Simulation summary

r2SCAN meta-GGA gives Sc6Ge2PTe3 (C2/m) a CIE 1976 lightness of 69, a CIELAB red-green coordinate a* of 4, a CIELAB b* of 3 and a colour coordinate C* (CIELAB) of 5.
r2SCAN meta-GGA gives monoclinic C2 Cs2 Hg1 O6 (C2/m) a me* (DOS) of 1.6 mₑ, a CB effective density of states at 300 K of 5e+19 cm⁻³, an E_CB2 − E_CB1 of 2.64 eV, a valence-band hole effective mass of 1.7 mₑ, a mh* (DOS) of 6.7 mₑ and a Nv at 300 K of 4.3e+20 cm⁻³.
r²SCAN+rVV10 predicts that monoclinic Br6 Li1 Na5 (C2/m) has an average volume per atom of 25 Å³ per atom.
r2SCAN meta-GGA predicts that HfZrCo2H6 (Amm2) has a magnitude of CQ(Zr) of 15.6 MHz and a max. NQR freq. (Zr) of 4.52 MHz.
r2SCAN meta-GGA gives tetragonal Fe1 Ni4 (I4/m) a magnetic moment per atom of 1.2 μ_B/atom. Experimentally, Fe0.2Ni0.8 (alloy, Fm-3m) has a saturation moment per atom of 1.06 μB (magnetization below 5 K).
r2SCAN meta-GGA predicts that the 99Ru Mössbauer spectrum of Y2Ni3RuAs4 (P-4m2) has a Ru isomer shift δ (vs. Ru metal) of -0.53 mm/s, an eQV_zz(Ru) of -0.55 mm/s, a zz component of the Ru electric-field-gradient tensor in its principal axis system of -7.08 ×10²¹ V/m² and a Ru-site field-gradient asymmetry parameter of 0.00.
r2SCAN meta-GGA gives monoclinic Fe3 Ni6 Rh1 (P21/m) a free-carrier plasma frequency of 4.56 eV, an rms Fermi velocity ⟨v_F²⟩^(1/2) of 3.58 ×10⁵ m/s, a ρ·λ of 13.9 ×10⁻¹⁶ Ω m², a lowest free-carrier plasma energy of 4.30 eV, a highest plasma frequency ωp in any direction of 4.71 eV and a ρ × λ (best axis) of 11.3 ×10⁻¹⁶ Ω m².
r²SCAN+rVV10 gives triclinic Al1 Ba2 Gd1 Se5 (P-1) a nearest-neighbour bond length d(Al–Se) of 2.34 Å, a nearest-neighbour bond length d(Gd–Se) of 2.82 Å and a nearest-neighbour bond length d(Ba–Se) of 3.23 Å.
r2SCAN meta-GGA gives tetragonal Sn2 Ta1 V5 (P-4m2) an electron occupation of the 5p subshell per tin atom of 3.2 and an occupied Sn 5p band centre relative to EF of -3.44 eV.
r2SCAN meta-GGA gives Ag5In2Sn2 (P-1) a density of states at the Fermi energy including spin-orbit interaction of 0.29 per eV per atom.
r2SCAN meta-GGA predicts that tetragonal Cr1 Fe1 Rh2 (I-4m2) has a product of resistivity and electron mean free path along the least favourable axis of 12.9 ×10⁻¹⁶ Ω m² and a spin polarization P of the electric current of -20 %.
r2SCAN meta-GGA predicts that tetragonal Ag1 Mg2 Y2 (I4/mmm) has an avg. Bader vol. (Y) of 20.3 Å^3, an avg. Bader vol. (Mg) of 27.2 Å^3 and an avg. Bader vol. (Ag) of 31.9 Å^3.
r2SCAN meta-GGA predicts that VNiGa (I4mm) has an imaginary part of the interband dielectric function at 0.5 eV of 42, an imaginary part of the interband dielectric function at 0.75 eV of 39, an imaginary part of the interband dielectric function at 1 eV of 31, an imaginary part of the interband dielectric function at 1.25 eV of 28, an imaginary part of the interband dielectric function at 1.5 eV of 24 and an imaginary part of the interband dielectric function at 2 eV of 23.
r²SCAN+rVV10 gives triclinic C6H6CdINO3 (P-1) a C11 of 18.2 GPa, a C12 of 15.6 GPa, a C13 of 10.3 GPa, a C22 of 55.7 GPa, a C23 of 15.6 GPa and a C33 of 22.5 GPa.
r2SCAN meta-GGA gives tetragonal Bi2 In9 Zn1 (P4/mmm) an intensity reflection coefficient at 450 nm of 84 %, an intensity reflection coefficient at 550 nm of 84 %, an intensity reflection coefficient at 633 nm of 85 % and an intensity reflection coefficient at 650 nm of 85 %.
r2SCAN meta-GGA predicts that tetragonal Bi1 Ge2 Y5 (I4/mcm) has an Y 4d partial density of states at the Fermi level per eV per Y atom of 0.86, a Ge 4s partial density of states at the Fermi level per eV per Ge atom of 0.009, a Ge 4p partial density of states at the Fermi level per eV per Ge atom of 0.16, a Bi 6s partial density of states at the Fermi level per eV per Bi atom of 0.006 and a Bi 6p partial density of states at the Fermi level per eV per Bi atom of 0.063.